{"formula": "CsCu2ClF5", "sg": "No. 9", "xc": "r2SCAN", "largest altermagnetic band splitting [eV]": 0.41, "avg. altermagnetic splitting ΔE_avg [eV]": 0.114, "energy of the lowest non-altermagnetic order relative to the lowest altermagnetic order [meV per magnetic atom]": 1.6}
{"formula": "ScNbIn2", "sg": "No. 123", "xc": "r2SCAN", "rigidity modulus [GPa]": 60, "elastic modulus [GPa]": 151}
{"formula": "α-cadmium(II) sulfate", "xc": "PBE", "atomic volume [Å3/atom]": 13.1, "experiment": "volume = 12.12 Å³/atom (diffraction)"}
{"formula": "InCr5Te8", "sg": "C2/m", "xc": "PBE", "maximum local moment m_max [Bohr magnetons]": 2.96, "saturation magnetisation μ_0M_s [T]": 0.10, "absolute value of the spin polarization at E_F [%]": 74, "energy by which FM order is favored over the best competing order [meV per magnetic atom]": -3}
{"formula": "barium digermanide", "sg": "No. 5", "xc": "r2SCAN", "mass per unit volume [g/cm3]": 5.05, "decomposition energy ΔE_d (compound minus competing phases) [meV per atom]": 114, "cohesive energy of the solid [eV per atom]": 3.78, "experiment": "BaGe2 (orthorhombic BaSi2 type, Pnma): density = 5.14 g/cm³"}
{"formula": "Li2EuBe2Ge2", "sg": "No. 166", "xc": "r2SCAN+rVV10", "remark": "the magnetic order is undecided", "total magnetic moment per atom [μ_B/atom]": 1.01}
{"formula": "Y2CuFeO6", "sg": "P21/c", "xc": "r2SCAN+U", "maximum local moment m_max [Bohr magnetons]": 3.80, "saturation magnetisation μ_0M_s [T]": 0.32, "energy by which FM order is favored over the best competing order [meV per magnetic atom]": 98}
{"formula": "LuZn2PS2", "sg": "No. 186", "xc": "HSE06", "calculated E_g (direct) [eV]": 2.62}
{"formula": "vanadium(IV) fluoride", "sg": "No. 139", "xc": "r2SCAN+U+rVV10", "formation enthalpy [eV per atom]": -2.98, "experiment": "VF4 (P21/c): formation enthalpy = -335.4 kcal/mol, or -2.909 eV/atom (298 K)"}
{"formula": "RbNbS2", "sg": "No. 194", "xc": "r2SCAN", "atomic volume [Å3/atom]": 21.1}
{"formula": "TiCuAl", "sg": "No. 74", "xc": "r2SCAN", "mass per unit volume [g/cm3]": 5.29, "decomposition energy ΔE_d (compound minus competing phases) [meV per atom]": 10, "cohesive energy of the solid [eV per atom]": 4.45, "D(E_F) [per eV per atom]": 0.46}
{"formula": "AgCuFe2Te4", "sg": "No. 121", "xc": "r2SCAN", "total magnetic moment per atom [μ_B/atom]": 0.00}
{"formula": "TlAgF6", "sg": "No. 2", "xc": "r2SCAN", "decomposition energy ΔE_d (compound minus competing phases) [meV per atom]": 38}
{"formula": "CsAgBr2", "sg": "No. 63", "xc": "HSEsol", "atomic volume [Å3/atom]": 32.9, "experiment": "volume = 33.86 Å³/atom (diffraction)"}
{"formula": "PbBi2ZnTe5", "sg": "No. 160", "xc": "r2SCAN+rVV10", "formation enthalpy [eV per atom]": -0.33}
{"formula": "VBN2", "sg": "C2/m", "xc": "r2SCAN", "incompressibility [GPa]": 140}
{"formula": "α-LiMgP", "xc": "HSE06", "bulk modulus calculated with the HSE06 hybrid functional [GPa]": 58, "elastic shear modulus μ at the HSE06 level [GPa]": 46, "Young's modulus E from the HSE06 hybrid functional [GPa]": 109}
{"formula": "Co5Fe4S8", "sg": "No. 216", "xc": "PBE", "formation enthalpy [eV per atom]": -0.43}
{"formula": "Rb2TlLuBr6", "sg": "No. 225", "xc": "r2SCAN+rVV10", "total magnetic moment per atom [μ_B/atom]": 0.00}
{"formula": "Tl2Cd2Hf3S9", "sg": "No. 12", "xc": "r2SCAN+rVV10", "calculated band gap E_g [eV]": 1.00}
{"formula": "CsLaTa2O7", "sg": "P4/mmm", "xc": "r2SCAN", "mass per unit volume [g/cm3]": 7.15, "decomposition energy ΔE_d (compound minus competing phases) [meV per atom]": -3, "cohesive energy of the solid [eV per atom]": 6.89}
{"formula": "potassium monoferrite", "sg": "No. 146", "xc": "r2SCAN+U", "maximum local moment m_max [Bohr magnetons]": 3.72, "saturation magnetisation μ_0M_s [T]": 0.00, "energy by which FM order is favored over the best competing order [meV per magnetic atom]": -253, "experiment": "KFeO2 (Pbca): ordered moment = 3.91 μB (for Fe)"}
{"formula": "YMo2Si2C", "sg": "No. 123", "xc": "r2SCAN", "total magnetic moment per atom [μ_B/atom]": 0.00}
{"formula": "MnFeCrO4", "sg": "Imma", "xc": "r2SCAN", "formation enthalpy [eV per atom]": -2.07}